r2SCAN+rVV10 run on BaNiN (space group Pnma) finished: heat of formation = -0.60 eV/atom
r2SCAN run on Li2ZnSn (space group F-43m) finished: V/N = 16.9 Å3/atom [measured: Li2ZnSn (Fm-3m): volume 18.38 Å³/atom (diffraction)]
r2SCAN+D4 with independent particles and HSE06's gap, at 589 nm run on Y7Te8I5 (space group Cm), gap: HSE06, wavelength: 589, thickness: 500 finished: real part of the complex refractive index at 589 nm = 2.85, birefringence (λ = 589 nm) = 0.259
HSE06 run on KGeP (space group P-43m) finished: calculated minimum direct band gap = 1.34 eV